Ag2AsOF5 (Imm2) was studied in r2SCAN+D3(BJ), where its computed lowest direct band-gap energy E_dir equals 1.921 eV.
Within GW (G0W0@r2SCAN), B8 MgTe (+1.5% (0001) biaxial strain, out-of-plane dimension fixed) is found to have a computed lowest direct band-gap energy E_dir of 2.936 eV. Experiment gives unstrained MgTe (F-43m) a band gap of 3.6 eV.
B2NP (P-4m2) (under 2 GPa pressure) was studied in HSE06, where its computed lowest direct band-gap energy E_dir equals 1.291 eV.
Within PBEsol+D3(BJ), KBC (P-6m2) (remark: doubtful: the gap is so narrow that the bands may be crossed or inverted) is found to have a computed lowest direct band-gap energy E_dir of 1.062 eV.
BeCN2 (I-4m2) (+1% axial strain in the [001] direction) was studied in PBEsol, where its computed lowest direct band-gap energy E_dir equals 3.858 eV.
Cs4OI2 (I4/mmm) was studied in LDA, where its computed lowest direct band-gap energy E_dir equals 0.796 eV.
Within r2SCAN+D3(BJ), LiLa2AuO2Te2 (P-4m2) ((001) in-plane biaxial strain of +0.75%) is found to have a computed lowest direct band-gap energy E_dir of 1.721 eV.
RbAlIn2I6 (R3) was studied in HSE06, where its computed lowest direct band-gap energy E_dir equals 2.654 eV.
Al3PSb2 (I-4m2) (under 3 GPa pressure) was studied in AM05, where its computed lowest direct band-gap energy E_dir equals 0.829 eV.
Within TASK, ScGaAl2N4 (Cm) (-3% axial strain in the [001] direction) is found to have a computed lowest direct band-gap energy E_dir of 4.814 eV.
Within PBE0, In2O3 (C2/m) (+1.5% axial strain in the [100] direction) is found to have a computed lowest direct band-gap energy E_dir of 2.944 eV, an E_strain of 0.803 meV atom⁻¹ and an applied uniaxial stress (σ > 0 for tension) of 1.374 GPa. As measured, unstrained In2O3 (cubic bixbyite, Ia-3) has a band gap of 2.7 eV (single crystal, photoemission).
alpha-V2O5 (Pmmn) (+1.5% axial strain in the [010] direction) was studied in GW (G0W0@r2SCAN), where its computed lowest direct band-gap energy E_dir equals 3.856 eV. In the lab, unstrained V2O5 (Pmmn) shows a smallest direct gap of 2.3 eV (powder, diffuse reflectance).
Within HSE06, RbAlSi (P-6m2) is found to have a computed lowest direct band-gap energy E_dir of 1.152 eV.
Tl2Ga2S3Te (P3m1) (at 1 GPa) was studied in r2SCAN+D3(BJ), where its computed lowest direct band-gap energy E_dir equals 0.383 eV.
Within LDA, Au2CdGeSe2Te2 (C2) is found to have a computed lowest direct band-gap energy E_dir of 0.333 eV.
Within HSE06, TlPbGaH6 (P3m1) is found to have a computed lowest direct band-gap energy E_dir of 2.957 eV.
Within LDA, RbLiS (P-6m2) is found to have a computed lowest direct band-gap energy E_dir of 2.391 eV.
Within r2SCAN+D4, Ca6Te2S3Se (C2) (on the lattice of Sr6Te2S3Se) is found to have a computed lowest direct band-gap energy E_dir of 2.933 eV.
Within HSE06, Al2Te3 (Imm2) is found to have a computed lowest direct band-gap energy E_dir of 1.806 eV. When Al2Te3 (wurtzite, P63mc) is measured, the optical gap is 2.2 eV (300 K).
BaMgTl2Cl6 (R-3) (with the lattice vectors of SrMgTl2Cl6) was studied in DSH, where its computed lowest direct band-gap energy E_dir equals 6.376 eV.
Within HSE06, RbAuC2 (P4/mmm) (with the lattice vectors of KAuC2) is found to have a computed lowest direct band-gap energy E_dir of 3.069 eV.
Within PBEsol+D3, ZnIn2S2Se2 (P1) (under 2 GPa pressure) is found to have a computed lowest direct band-gap energy E_dir of 1.164 eV.
Rb2HgSe (Fm-3m) (with the lattice vectors of Cs2HgSe) was studied in evGW0@r2SCAN, where its computed lowest direct band-gap energy E_dir equals 2.964 eV.
Within HSE06, Sc3Al2AgSe8 (R3m) is found to have a computed lowest direct band-gap energy E_dir of 1.144 eV.